{"formula": "CNRuV", "sg": "P6₃mc", "xc": "DFT (r2SCAN)", "DOS within ~0.2 eV of E_F [states/eV per atom]": 0.645}
{"formula": "TiTaSi4", "sg": "Amm2", "xc": "DFT (PBE)", "remark": "doubtful: it includes the strain energy of another functional's geometry", "E_form [eV atom⁻¹]": -0.40}
{"formula": "ordered ZrS₁.₅Se₀.₅", "case": "ultrathin sheet, biaxially strained in plane by +0.8%", "xc": "LDA (VWN)", "calculated band gap [eV]": 0.87}
{"formula": "calcium chloride", "sg": "Fm-3m", "case": "(001) biaxial strain, ε_∥ = +3%, ε_⊥ = 0", "xc": "DFT (PBEsol)", "calculated band gap [eV]": 4.61, "lab value": "unstrained CaCl2 (Pnnm): band gap = 10.5 eV (single crystal, XPS and quantum yield)"}
{"formula": "β-molybdenum disilicide", "sg": "P6₂22", "xc": "DFT (PBEsol)", "lattice parameter a [Å]": 4.575, "unit-cell edge length c [Å]": 6.566, "crystallographic density D_x [g/cm³]": 6.368, "average nearest-neighbor distance ⟨d_NN⟩ [Å]": 2.551, "lab value": "a = 4.596, c = 6.55 Å (β, CrSi2 type), density = 6.32 g/cm³ (β, CrSi2 type)"}
{"formula": "Sb₂VW", "sg": "P-6m2", "xc": "MACE-MPA-0 (machine-learned potential)", "remark": "doubtful: it relaxed to a cell whose proportions differ from the given one's by over 8%; without LO-TO splitting", "highest optical phonon frequency at Γ [cm⁻¹]": 172}
{"formula": "Ga", "sg": "Cmce", "case": "at 2 GPa", "xc": "DFT (PBE)", "frequency of the lowest Γ-point optical mode (negative values denote imaginary frequencies) [cm⁻¹]": 73.88}
{"formula": "ordered W₀.₅Mo₀.₅O₃", "sg": "Pm", "case": "(001) in-plane biaxial strain of -1.5%", "xc": "rVV10", "lattice parameter a [Å]": 3.817, "lattice constant b [Å]": 3.690, "unit-cell edge length c [Å]": 7.458, "crystallographic density D_x [g/cm³]": 6.099, "average nearest-neighbor distance ⟨d_NN⟩ [Å]": 1.788, "shortest O–neighbor distance in the first coordination shell [Å]": 1.685}
{"formula": "antifluorite sodium sulfide", "sg": "Fm-3m", "case": "(001) biaxial strain, ε_∥ = +1.6%, ε_⊥ = 0", "xc": "PET-OMat-S (machine-learned potential)", "frequency of the lowest Γ-point optical mode (negative values denote imaginary frequencies) [cm⁻¹]": 168.1}
{"formula": "HfGe2SiO8", "sg": "P3", "case": "+1.2% biaxial strain in the (0001) plane", "xc": "DFT (PBE)", "calculated band gap [eV]": 3.48}
{"formula": "BrCsF", "sg": "I4/mmm", "case": "(001) in-plane biaxial strain of -1.5%", "xc": "HSE06@PBE", "calculated minimum direct band gap [eV]": 3.836}
{"formula": "CuInO₄Si", "sg": "I2₁2₁2₁", "xc": "DFT (r2SCAN)", "E_form [eV atom⁻¹]": -1.90}
{"formula": "HfZr2CN2", "sg": "Imm2", "case": "+3.6% shear strain between [001] and [100]", "xc": "PET-OMat-S (machine-learned potential)", "strain energy per atom [meV atom⁻¹]": 9.121, "τ [GPa]": 6.649}
{"formula": "α-Zr", "sg": "P63/mmc", "xc": "optB88-vdW", "mean atomic volume [Å^3/atom]": 23.4, "lab value": "volume = 23.28 Å³/atom (diffraction)"}
{"formula": "sodium cuprate(III)", "sg": "P4/mmm", "xc": "PBE+D3", "remark": "doubtful: it includes the strain energy of another functional's geometry", "relative energy E_rel (reference: Cmcm structure) [meV atom⁻¹]": 215.9}
{"formula": "BCoFe", "sg": "Ima2", "case": "(001) in-plane biaxial strain of +1.5%", "xc": "DFT (r2SCAN)", "DOS within ~0.2 eV of E_F [states/eV per atom]": 0.498, "spin polarisation in the vicinity of the Fermi level [%]": -55.22, "largest local magnetic moment (spin contribution) [Bohr magnetons]": 2.447}